DFT results

Al5Sb3As2 (Cm) by MACE-MPA-0 (machine-learned potential) → elastic Debye temperature 290.7 K
hafnium monosilicide (P63/mmc) by PBEsol → resistivity times mean free path, ρλ (along c) 35.00 10⁻¹⁶ Ω m², energy relative to the Cmcm structure 766.3 meV/atom
Br5 Cl1 Fr2 Mn2 (Amm2) by PBEsol (remark: not the ground state) → net magnetic moment 1.00 μB/atom
Ag2 B1 Pd6 (Fm-3m) by optB86b-vdW → theoretical band gap 0.00 eV
Ga1 In1 P1 Sb1 (P21/m) by r2SCAN → density of states within about 0.2 eV of the Fermi level 0.324 states/eV per atom
In4Ga2NPSb4 (Pmm2) by r2SCAN → volume 27.4 Å³/atom
Al1 As3 Ga3 P1 (Pmm2) by PBEsol → theoretical band gap 0.95 eV
Al1 Cu1 Ni1 Zr1 (F-43m) by SOGGA11 → formation energy -0.50 eV/atom
Bi1 In3 Te4 (I4/mmm) by r2SCAN (remark: doubtful) → density of states within about 0.2 eV of the Fermi level 0.502 states/eV per atom
Al2 Cu1 Pt3 (P3m1) by r2SCAN → density of states within about 0.2 eV of the Fermi level 0.449 states/eV per atom
Co2 Sb2 Ti1 V1 (P-4m2) by MACE-MPA-0 (machine-learned potential) → formation energy -0.43 eV/atom
Cd2 Hg2 Se3 Te1 (Pm) by PET-OMAD-S+D3(BJ) (machine-learned potential) (remark: without LO-TO splitting) → highest zone-center phonon frequency 198 cm-1
Ga2 Se2 Te1 (I41md), uniaxial [001] strain of +1% by r²SCAN+SOC → theoretical band gap 1.95 eV
Na2LiTaSSe3 (Cm) by PBEsol → formation energy -0.97 eV/atom
Ag1 K3 O2 Rb2 Te1 (Pmm2) by HSE06 → volume 32.1 Å³/atom
Ag3 Cu1 Ni1 (Cm) by LDA (remark: doubtful: it includes the strain energy of another functional's geometry) → energy of mixing from NiCu4 and NiAg4 in the I4/m structure 51.86 meV/atom
YPdAs (F-43m) by TPSS (remark: doubtful: the gap is so narrow that the bands may be inverted) → mean electron effective mass 0.04 m_e
K1 S1 Se1 Tl1 (Ima2), uniaxial [010] strain of +0.75% by r2SCAN → longest distance from Tl to its first shell of neighbours 2.688 Å, mean transverse strain -0.129 %
VIr2Rh (P4/mmm), -1% biaxial strain in the (110) plane by HSE06 → theoretical band gap 0.00 eV
LaTiPt2Zn (I-4m2), +2.25% biaxial strain in the (100) plane by HSE06 → density of states within about 0.2 eV of the Fermi level 0.714 states/eV per atom, energy relative to the unstrained cell 6.503 meV/atom, mean in-plane stress, positive in tension 2.203 GPa
Ga2 In1 P3 (Cmc21), +2.4% isotropic strain within the (100) plane by PET-MAD-S 1.6 (machine-learned potential) → volume 22.7 Å³/atom
Al3 Co1 Ir2 (P4/mmm) by r2SCAN → formation energy -0.89 eV/atom
Au1 Ti2 V1 (P42/mmc) by optB88-vdW → formation energy -0.28 eV/atom
Ga1 Hf2 (I4/mmm) by PBEsol → bulk modulus 124 GPa
Ag1 Cu3 S4 Tl4 (I-42m) by SCAN+rVV10 → mean electron effective mass 0.30 m_e
hexagonal barium bromide by PET-OMat-S+D3(BJ) (machine-learned potential) → volume 33.8 Å³/atom; vs expt.: BaBr2 (Pnma): volume = 33.90 Å³/atom (diffraction)
Mn1 Rh2 Sn1 (I4/mmm) by MS0 → net magnetic moment 0.00 μB/atom; vs expt.: Mn1 Rh2 Sn1 (L2_1, Fm-3m): saturation moment per atom = 0.775 μB
As2 Cu2 Ga4 S1 Se3 (C2) by PBEsol → bulk modulus 72 GPa
As5 B1 Ga4 (I-4m2), uniaxial [100] strain of -2% by GFN1-xTB (tight binding) → energy relative to the unstrained cell 2.777 meV/atom, uniaxial stress, positive in tension -2.104 GPa
Al1 H2 K1 (Cmcm) by HSE06 → formation energy -0.22 eV/atom
Fe2Co4AlGaC2 (I4/mmm) by MACE-MPA-0 (machine-learned potential) → elastic Debye temperature 558.3 K
Ba1 Bi2 La1 Ni2 (P-3m1) by PBEsol → volume 26.4 Å³/atom